Formula, Symmetry, System, Functional, Calculated smallest direct gap [eV], observed
rock-salt CsCl, -, +1% [111] uniaxial strain, PBEsol, 4.917, unstrained CsCl (Pm-3m): band gap 8.1 eV
zinc-blende SiGe, F-43m, -, PBEsol, 1.645, -
ordered GaP0.5As0.5, #156, at 4.5 GPa, GW (G₀W₀@PBEsol), 1.729, "GaP0.5As0.5 (alloy, F-43m): smallest direct gap 2.04 eV (polycrystal, 1e+17 carriers per cm³, 300 K, electroreflectance)"
BiAsSe2Te, #160, -, PBE0@PBE, 1.233, -
PbTiO3, P4mm, -, HSEsol, 3.448, -
ordered In0.5Al0.5N, #122, "biaxially strained by +3.6% in the (001) plane, cell otherwise fixed", HSE06@PBE, 2.029, "In0.5Al0.5N (alloy, wurtzite, P63mc): optical gap 2.56 eV (film, sputtered on sapphire, degenerate n-type 10^20-10^21 cm-3, Burstein-Moss shifted)"
MoTe2, -, nanosheet, HSE06, 1.804, -
InAlAsSb, #25, -1.5% isotropic strain within the (100) plane, HSE06@PBE, 0.809, -
Pb2TiSnO6, P4/mmm, at 12 GPa, PBE, 2.384, -
GeO2, P42/mnm, on the lattice of TiO2, r2SCAN, 0.844, "unstrained GeO2 (rutile, P42/mnm): band gap 4.68 eV (10 K, optical absorption)"
ScAlO3, #155, -, r2SCAN, 5.079, -
Sc2TaNbO8, #3, "-2.25% uniaxial deformation along [001], cell otherwise fixed", PBEsol, 3.872, -
BaAl2TiO6, #155, at 4 GPa, PBE, 1.618, -
GeMg2Se3, #164, -, HSE06, 1.816, -
Al2BN3, -, "nanosheet, biaxially strained in plane by -1%", PBEsol, 3.369, -
H2CdO2, -, "nanosheet, biaxially strained in plane by -1%", HSE06@PBE, 3.849, -
zinc-blende AlP, #216, -, PBE0, 4.932, "smallest direct gap 3.62 eV (zincblende, 298 K)"
Zr2GeSiO8, #115, +3% isotropic strain within the (100) plane, LDA, 4.726, -
Al2GaP2As, #156, +1.5% isotropic strain within the (10-10) plane, PBEsol, 1.267, -
ordered Ge0.75Si0.25, #160, -2.4% isotropic strain within the (11-20) plane, HSEsol, 0.808, -
ScTaO4, #115, -, PBE, 2.881, -
ordered Mg0.5Zn0.5O, #160, -, r2SCAN+D3(BJ), 1.985, "Mg0.5Zn0.5O (alloy, P63mc): band gap 4.5 eV (film)"
B2AsN, #115, -, HSE03, 0.407, -
Pb5SnS4Se2, #1, +1% isotropic strain within the (001) plane, B3LYP, 1.131, -
Sr2ZrSnO6, I4/m, "+2% biaxial strain in the (110) plane, other dimensions held", SCAN, 4.453, -
Y3ScAl2N6, #47, -, PBEsol, 0.397, -
ZrTiO4, P-4m2, at 3 GPa, HSE06, 3.964, "ZrTiO4 (alloy, Pbcn) at ambient pressure: band gap 3.65 eV (diffuse reflectance at room temperature)"
CsPbBr2Cl, #123, "biaxially strained by +2% in the (110) plane, cell otherwise fixed", r2SCAN+rVV10, 1.868, "unstrained CsPbBr2Cl (alloy, Pnma): band gap 2.59 eV"
TiSi2C3, #156, -, HSEsol, 1.972, -
LaAlO3, #146, -, HSEsol, 5.686, "LaAlO3 (perovskite, R-3c): band gap 5.6 eV"
HfSn3O8, #12, -, HSE03, 3.119, -
MgS, P63mc, at 3 GPa, HSE06@PBE, 4.745, -